Simulation summary

| Formula | Space group | System | Theory | Remark | Result | experiment |
|---|---|---|---|---|---|---|
| trigonal CaZn2P2 | #164 | ε_[0001] = -2%, uniaxial | DFT-PBEsol | - | mean transverse strain 0.377 % | - |
| aluminium arsenide (AlAs) | - | (110)-plane biaxial strain: -0.8% | PBEsol on HSE06 bands+SOC | - | electron mobility at 300 K (mean over directions) 488.5 cm²/(V s); electron mobility at 300 K (in the strained plane, on average) 399.8 cm²/(V s); electron mobility at 300 K (normal to the strained plane) 666.0 cm²/(V s); hole mobility at 300 K (mean over directions) 260.3 cm²/(V s); hole mobility at 300 K (in the strained plane, on average) 333.9 cm²/(V s); hole mobility at 300 K (normal to the strained plane) 113.1 cm²/(V s) | unstrained AlAs (zincblende, F-43m): electron mobility 280 cm²/(V s) (300 K), hole mobility 0.02 m²/(V s), or 200 cm²/(V s) (298 K) |
| Ag | Fm-3m | - | PET-MAD-S 1.6 (machine-learned potential) | - | volume 17.5 Å³/atom | volume 16.87 Å³/atom (diffraction) |
| cubic boron monoarsenide | - | at a pressure of 10 GPa | GFN1-xTB (tight binding) | - | volume 12.4 Å³/atom | BAs (F-43m) at ambient pressure: volume 13.63 Å³/atom (diffraction) |
| indium mononitride (InN) | - | - | DFT-PBEsol | without LO-TO splitting | highest zone-center phonon 560 cm-1 | InN (F-43m): highest zone-centre phonon 457 cm⁻¹ (film, Raman scattering) |
| InBN2 | P-4m2 | -1% biaxial strain in the (110) plane | GW (G0W0@PBE) | - | theoretical band gap 1.61 eV | - |
| rhombohedral GaBP2 | #160 | +5.4% shear deformation between [0001] and [1-100] | DFT-PBEsol | - | transverse speed of sound in a polycrystal 4.484 km/s; elastic Debye temperature 591.0 K | - |
| tetragonal TaNbN | #129 | - | RPBE | - | formation energy -0.71 eV/atom | - |
| IrRhPt2 | P3m1 | on the lattice of IrRhAl2 | WC | - | density of states within about 0.2 eV of the Fermi level 1.436 states/eV per atom; mean Fermi velocity 3.247 10⁵ m/s | - |
| C15 HfZn2 | #227 | - | DFT-PBEsol | - | lattice constant a 7.232 Å; density 10.86 g/cm³; mean distance to the nearest neighbour 2.704 Å; shortest distance from Zn to its first shell of neighbours 2.557 Å; longest distance from Zn to its first shell of neighbours 2.557 Å | a = 7.32 Å (diffraction) |
| tetragonal ordered Sc0.5Al0.5N | #123 | ε_[110] = +2.4%, uniaxial | mBJ | - | electron effective mass 0.38 m_e | - |
| trigonal ordered In0.5Ga0.5N | #156 | (0001)-plane biaxial strain: -1% | DFT-PBE | - | energy relative to the unstrained cell 2.555 meV/atom; mean in-plane stress, positive in tension -2.902 GPa | - |
| TiTaAl2 | I4/mmm | - | PET-OMAD-S (machine-learned potential) | without LO-TO splitting | highest zone-center phonon 317 cm-1 | - |
| tetragonal barium trisulfide (BaS3) | #113 | - | SCAN | - | theoretical band gap 1.77 eV | BaS3 (P-421m): optical gap 2.6 eV (give or take 0.1, at room temperature, from a Tauc plot of transmittance, on a polycrystalline film) |
| rhombohedral lanthanum oxide fluoride | #166 | - | GW (G0W0@PBE) | - | theoretical band gap 6.96 eV | - |
| tetragonal PtAg | #123 | keeping the PtZn lattice | DFT-PBEsol | - | mean distance to the nearest neighbour 2.652 Å; mean distance from the Ag site to its 12 nearest neighbours 2.713 Å | - |